compound & symmetry & system & method & remark & ω$_{max}$(Γ) [cm⁻¹] & expt. \\
\hline
GaCuMg$_2$Se$_4$ & I$\bar{4}$2m, #121 & - & DFT (PBEsol) & without LO-TO splitting & 302 & - \\
B$_4$N$_2$PAs & P3m1, #156 & under an applied pressure of 12 GPa & PET-OMat-S (machine-learned potential) & without LO-TO splitting & 979 & - \\
RuV$_5$Ge$_2$ & P$\bar{4}$m2, #115 & - & DFT (PBEsol) & without LO-TO splitting & 318 & - \\
CaSrBa$_2$O$_4$ & P2/m, #10 & +5.4% shear, axes [100] and [010] & DFT (r2SCAN) & without LO-TO splitting & 441 & - \\
fluorite-type Sn$_2$Pt & - & biaxial ε$_∥$ = -1.2%, (110) plane & optB88-vdW & without LO-TO splitting & 135 & - \\
MoKCs$_2$BrF$_5$ & I4mm, #107 & - & CHGNet 0.3.0+D3(BJ) (machine-learned potential) & without LO-TO splitting & 507 & - \\
GaNaAs & C2/m, #12 & - & B3LYP & without LO-TO splitting & 257 & - \\
Sn$_2$Zn$_2$SSe$_2$Te & Pmm2, #25 & - & DFT (PBEsol) & without LO-TO splitting & 212 & - \\
HgBa$_3$N$_2$O & P4/mmm, #123 & - & DFT (PBEsol) & without LO-TO splitting & 576 & - \\
H$_5$NBr$_2$ & Imm2, #44 & under an applied pressure of 6 GPa & HSE06+D3 & without LO-TO splitting & 3294 & - \\
CsCl-type CoSi & - & (001) plane strained biaxially by -2.25%, remaining dimensions unchanged & PET-OMat-S (machine-learned potential) & without LO-TO splitting & 307 & unstrained CoSi (B20 cubic, P213): highest zone-centre phonon 423.4 cm⁻¹ (single crystal, 40 K, inelastic neutron scattering) \\
AgPd$_3$ & Pm$\bar{3}$m, #221 & biaxial ε$_∥$ = -2.25%, (001) plane & DFT (r2SCAN) & without LO-TO splitting & 220 & - \\
Mg2ScSn & P4/mmm & at 6 GPa & DFT (r2SCAN) & without LO-TO splitting & 311 & - \\
ordered Ge$_{0.25}$Si$_{0.75}$ & P2/m, #10 & biaxial ε$_∥$ = -1%, (010) plane & optB88-vdW & without LO-TO splitting & 498 & Ge0.25Si0.75 (diamond-type random alloy, Fd-3m): highest zone-centre phonon 502 cm⁻¹ (film, 300 K, Raman scattering) \\
SiC & P3m1, #156 & biaxial ε$_∥$ = +3%, (11$\bar{2}$0) plane & WC & without LO-TO splitting & 865 & unstrained SiC (3-layer polytype, F-43m): highest zone-centre phonon 795 cm⁻¹ (Raman) \\
AgLaMgY & F$\bar{4}$3m, #216 & - & DFT (PBEsol) & without LO-TO splitting & 216 & - \\